1. AgBi5S8 (F-43m): HSE06 calculated VBM–CBM gap 2.12 eV
2. K3GaF6 (tripotassium hexafluorogallate) (#225): HSE06 calculated VBM–CBM gap 8.30 eV
3. NbFeSb (F-43m): r2SCAN calculated VBM–CBM gap 0.74 eV; vs observed: band gap 0.41 eV (room-temperature FTIR reflectance)
4. Sr3Zr2O7 (#63): G0W0 with spin-orbit coupling calculated VBM–CBM gap 5.74 eV
5. Ge2SeS (R3m): rev-vdW-DF2 calculated VBM–CBM gap 0.45 eV; vs observed: Ge2SeS (alloy, Pnma): band gap 1.28 eV (optical absorption)
6. K2Se3 (dipotassium triselenide) (#36): HSE06 calculated VBM–CBM gap 1.51 eV
7. Al5P3Se3 (#25): HSE06 calculated VBM–CBM gap 1.65 eV
8. Ca2CuZn2P3 (#194): HSE06 calculated VBM–CBM gap 0.87 eV
9. BaMgSe2 (#63): HSE06 calculated VBM–CBM gap 2.77 eV
10. scheelite-type sodium yttrium double molybdate (#82): HSE06 calculated VBM–CBM gap 4.67 eV
11. Pr2SnSi2Se8 (#9): GW (G₀W₀@HSE06) (remark: 4f levels left out) calculated VBM–CBM gap 2.94 eV
12. TiNbC2 (#166): r2SCAN calculated VBM–CBM gap 0.00 eV
13. SnF3 (#225): HSE06 calculated VBM–CBM gap 4.14 eV
14. diamond cubic elemental silicon (#227): r2SCAN+rVV10 calculated VBM–CBM gap 0.73 eV; vs observed: band gap 1.12 eV (diamond cubic, 300 K, absorptance spectroscopy with Tauc analysis)
15. LiCaP (#62): HSE06 calculated VBM–CBM gap 2.03 eV
16. TiTa8 (I4/mmm): r2SCAN calculated VBM–CBM gap 0.00 eV
17. (NH4)2S5 (#14): HSE06 calculated VBM–CBM gap 3.16 eV
18. MnGe2Se4 (Pnma): HSE06 calculated VBM–CBM gap 1.33 eV
19. Gd3NbO7 (#63): HSE06 calculated VBM–CBM gap 4.31 eV
20. calcium dihydroxide-II: HSE06 calculated VBM–CBM gap 6.39 eV
21. Sc5Ru4Pb (#166): r2SCAN calculated VBM–CBM gap 0.00 eV
22. Zr3SnO8 (#215): evGW0 calculated VBM–CBM gap 6.31 eV
23. monoclinic diarsenic triselenide (#14): r2SCAN+rVV10 calculated VBM–CBM gap 1.50 eV; vs observed: optical gap 2.0 eV (monoclinic, single crystal, 10 K, direct-transition fit to absorption edge)
24. Sr2MnSi2O7 (P-421m): HSE06 calculated VBM–CBM gap 4.27 eV